formula & symmetry & system & theory & V/N [Å³ per atom] & experimental value \\
\hline
Li$_2$UO$_4$ & Cmmm & - & r²SCAN & 12.8 & Li2UO4 (Pnma): volume 11.73 Å³/atom (diffraction) \\
chalcopyrite CuAlS$_2$ & - & - & r²SCAN & 18.5 & volume 18.57 Å³/atom (diffraction) \\
CoPd$_4$Zn & P4/mmm & - & GGA-PBEsol & 13.7 & - \\
CdMnS$_2$ & Cm & +0.5% isotropic strain within the (100) plane & MACE-MPA-0 (machine-learned potential) & 24.4 & - \\